Calculated properties

Mg2Ni4AsP3 [Amm2], +5.4% shear strain between [100] and [001]
functional: v2-sregTM
calculated band gap: 0.00 eV

In4Sn [C2/m, monoclinic], (001) in-plane biaxial strain of -1.5%
functional: PBEsol
calculated band gap: 0.00 eV

Zr4NiGe [I422, tetragonal]
functional: PBEsol+DMFT
calculated band gap: 0.00 eV

TaWTi2C4 [Pmm2, orthorhombic]
functional: HSE06
calculated band gap: 0.00 eV

Ag3Sn [I4/mmm, tetragonal]
functional: HSE06
calculated band gap: 0.00 eV
experimental value: Ag3Sn (Pmmn): band gap = 0 eV (a metal, no gap)

ZrSiC2 [P3m1], +2.4% biaxial strain in the (0001) plane
functional: AM05
calculated band gap: 1.00 eV

LaPd2Ga [R-3m, rhombohedral]
functional: optB88-vdW
calculated band gap: 0.00 eV

β-GaSe [P63/mmc], +2% biaxial strain in the (10-10) plane
functional: LDA (VWN)
calculated band gap: 0.78 eV
experimental value: unstrained GaSe (P63/mmc): band gap = 2.0 eV

Bi3ScSe3Te3 [R3m]
functional: vdW-DF-cx
calculated band gap: 0.87 eV

chalcopyrite ZnGeAs2, (001) in-plane biaxial strain of +3.6%
functional: HSE06
calculated band gap: 0.56 eV
experimental value: unstrained ZnGeAs2 (I-42d): band gap = 1.15 eV

Hf2N2Se [Immm, orthorhombic]
functional: LC-ωPBE
calculated band gap: 8.10 eV

ordered Al0.5Ga0.5N [P-4m2, tetragonal], superlattice with 2/2 periodicity
functional: GW (G₀W₀@HSE06)
calculated band gap: 4.76 eV

SrLa2S2F4 [I4/mmm, tetragonal], (001) in-plane biaxial strain of -1%
functional: GW (G₀W₀@HSE06)
calculated band gap: 3.55 eV

trigonal Se [P3_121, trigonal], (10-10) in-plane biaxial strain of -2%
functional: r2SCAN+D3(BJ)
calculated band gap: 1.20 eV
experimental value: unstrained Se (P3121): band gap = 1.8 eV (298 K)

AlPSiS [P3m1, trigonal]
functional: rVV10
calculated band gap: 0.98 eV

Mg6ZnGa [I4/mmm, tetragonal]
functional: PBEsol
calculated band gap: 0.00 eV

tetragonal PbTiO3
functional: HSE06
calculated band gap: 3.21 eV

BaYF5 [P4/mmm, tetragonal]
functional: B1WC
calculated band gap: 8.41 eV

Zn3Y2Mn [P4/mmm, tetragonal]
functional: HSE06
calculated band gap: 0.00 eV

BiSbO4 [I4_1/a, tetragonal], using the BiVO4 cell parameters
functional: r2SCAN+rVV10
calculated band gap: 2.89 eV

Ga2O3 [R-3, rhombohedral], 6 GPa
functional: B1WC
calculated band gap: 4.62 eV
experimental value: Ga2O3 (phase not stated): band gap = 4.8 eV (native surface oxide on Ga)

Ba4SSe3 [P4/mmm], on the lattice of Sr4SSe3
functional: HSE06
calculated band gap: 2.46 eV

NaMgP [R-3m, rhombohedral]
functional: HSE06
calculated band gap: 2.37 eV

Sc3GaN [Pm-3m, cubic]
functional: HSEsol
calculated band gap: 0.00 eV

CsNbCl6 [R-3, rhombohedral], 4 GPa
functional: r2SCAN
calculated band gap: 2.42 eV

VW3 [Fm-3m, cubic]
functional: HSEsol+SOC
calculated band gap: 0.00 eV

SiH3Br [Cmc21], at 4 GPa
functional: HSE06+D3
calculated band gap: 5.47 eV

BaSrAlTaO6 [F-43m, cubic]
functional: DD-r2SCANH
calculated band gap: 5.94 eV

Ga2Al2PAs3 [Fmm2, orthorhombic], (001) in-plane biaxial strain of +0.75%
functional: optB88-vdW
calculated band gap: 1.16 eV

pyrite-type GeN2 [Pa-3, cubic], (001) in-plane biaxial strain of +1.5%
functional: AM05
calculated band gap: 1.97 eV

TiO2(B) [C2/m]
functional: r2SCANh
calculated band gap: 4.07 eV
experimental value: band gap = 3.0 eV (TiO2 (B), n-type)

W2CGe [R3m]
functional: LDA
calculated band gap: 0.00 eV